## Al1 Ga1 In4 N6 (010) in No. 8, 5.1 Å slab
PBE0@PBE results
calculated smallest direct gap: 1.978 eV

## Cl1 N1 Zn2 (100) in No. 33, 9.1 Å slab
GGA-PBEsol results
calculated smallest direct gap: 1.956 eV
measured: bulk Cl1 N1 Zn2 (Pna21): band gap 3.21 eV

## wolframite-type ScNbO4 (001), 7.6 Å slab
GGA-PBEsol results
calculated smallest direct gap: 2.762 eV
measured: bulk ScNbO4 (monoclinic wolframite-type, P2/c): band gap 4.8 eV (powder, UV-vis diffuse reflectance)

## SbOBr in P4/nmm, sheet, 1 layer
PBE+rVV10L results
calculated smallest direct gap: 2.726 eV

## S1 Se3 Zr2 in No. 8, nanosheet, 1 ML
PBE+D3(BJ) results
calculated smallest direct gap: 0.497 eV

## tetragonal WO3 in No. 130
r2SCAN+rVV10 results
calculated smallest direct gap: 1.583 eV
measured: WO3 (P21/c): smallest direct gap 3.5 eV (direct optical gap, photoelectrochemical)

## Al2 In1 Sb3 (11-20) in No. 156, 4.5 Å slab
AM05 results
calculated smallest direct gap: 1.466 eV

## Cl1 I2 Na3 (11-20) in No. 164, 8.8 Å slab
WC results
calculated smallest direct gap: 3.438 eV

## α-quartz SiO2 (0001), 7.3 Å slab
r2SCAN+D4 results
calculated smallest direct gap: 4.364 eV
measured: bulk SiO2 (P42/mnm): optical gap 8.75 eV (single crystal, 290 K, optical absorption threshold)

## γ-LiAlO2 (001), 14.1 Å slab
PBE0@PBE results
calculated smallest direct gap: 6.360 eV

## Hf1 O4 Sn1 in No. 11
GGA-PBEsol results
calculated smallest direct gap: 2.722 eV

## ZnTe in F-43m, (110) surface, 15.3 Å film
GGA-PBE results
calculated smallest direct gap: 1.500 eV
measured: bulk ZnTe (zincblende, F-43m): band gap 2.28 eV (300 K)

## rock-salt BaO in Fm-3m, (001) surface, 14.0 Å film
HSE06@PBE results
calculated smallest direct gap: 3.386 eV
measured: bulk BaO (NaCl type, Fm-3m): smallest direct gap 3.98 eV (single crystal, 2 K, direct gap at X point)

## O2 Zr1 (100) in No. 137, 3.6 Å slab
HSE06@PBE results
calculated smallest direct gap: 5.485 eV
measured: O2 Zr1 (tetragonal, P42/nmc): smallest direct gap 5.87 eV (film, nanostructure, 5 nm layers in Al2O3 nanolaminate, Al2O3 absorption subtracted, optical transmission and reflection)

## InGaAsSb in P3m1, (11-20) surface, 8.6 Å film
GGA-PBEsol results
calculated smallest direct gap: 0.973 eV

## MoO3-II in No. 11, nanosheet, N = 2 layers
HSE06@PBE results
calculated smallest direct gap: 4.191 eV
measured: MoO3 (orthorhombic alpha-MoO3, Pnma): smallest direct gap 3.2 eV (nanostructure, diffuse reflectance spectroscopy)

## xenotime YPO4 in I41/amd, (110) surface, 9.7 Å film
PBE0 results
calculated smallest direct gap: 7.171 eV
measured: bulk YPO4 (I41/amd): optical gap 8.55 eV (powder, 7 K, exciton peak in VUV luminescence excitation spectrum)

## w-InN (10-10), 6.1 Å slab
GGA-PBEsol results
calculated smallest direct gap: 0.621 eV
measured: bulk InN (P63mc): band gap 0.7 eV (300 K, direct)

## Ga1 Mg1 O4 Sc1 (11-20) in No. 160, 6.6 Å slab
HSE results
calculated smallest direct gap: 4.741 eV

## SrCeO3 in P3m1, (11-20) surface, 3.8 Å film
HSE results
calculated smallest direct gap: 3.886 eV

## Lu1 Na1 S2 in No. 166
HSE06@PBE results
calculated smallest direct gap: 4.405 eV

## Al6 As2 P3 Sb1 (100) in No. 5, 18.0 Å slab
HSE03 results
calculated smallest direct gap: 1.249 eV

## monoclinic Ga2O3
RPBE results
calculated smallest direct gap: 2.425 eV
measured: smallest direct gap 4.9 eV (β, ARPES)

## Ga1 In1 S3 (11-20) in No. 161, 12.7 Å slab
HSE06@PBE results
calculated smallest direct gap: 2.405 eV
measured: bulk Ga1 In1 S3 (P61): band gap 2.73 eV (imaging spectroscopic ellipsometry)